First-principles data

crystal, symmetry, case, functional, calculated smallest direct gap [eV], experiment
WSSe, P-3m1, "+3% biaxial strain in the (0001) plane, other dimensions held", HSE06@PBE, 1.831, "WSSe (alloy, P63/mmc): optical gap = 1.77 eV (1 layer, micro-photoluminescence peak)"
Hf2ZrTiO8, P-42m, -1% biaxial strain in the (001) plane, HSE06, 5.251, -
InAlN₂, P3m1, "+2.25% uniaxial strain along [1-100], other dimensions held", GW (G0W0 from PBE), 1.703, "Al0.5In0.5N (alloy, wurtzite, P63mc): optical gap = 2.56 eV (film, sputtered on sapphire, degenerate n-type 10^20-10^21 cm-3, Burstein-Moss shifted)"
Ba₂SnTiO₆, Fm3̄m, -, PBE, 2.653, -